Computed values

SrCuSeF (P4/nmm) was studied in HSEsol, where its calculated minimum direct band gap equals 2.49 eV, its density equals 5.86 g cm⁻³ and its formation energy ΔEcp relative to the most competing phases equals -35 meV/atom. In experiments on SrCuSeF (P4/nmm), the band gap is 2.8 eV (film, UV-vis-NIR optical transmission).
Within r2SCAN+rVV10, CaLu2Se4 (Fd-3m) is found to have a volume per atom of 29 A^3/atom.
CsNbI3 (P63/mmc) was studied in r2SCAN+rVV10, where its calculated energy gap equals 1.5 eV.
YBe2C2 (I4/mmm) was studied in the learned potential PET-MAD, at its own relaxed structure and not DFT's, where its volume after relaxation with a machine learning potential equals 9.73 A^3/atom, its MLIP formation energy (MLIP-relaxed structures) equals -0.226 eV atom⁻¹ and its ΔE_MLIP vs. competing phases (all phases MLIP-relaxed) equals 142 meV/atom.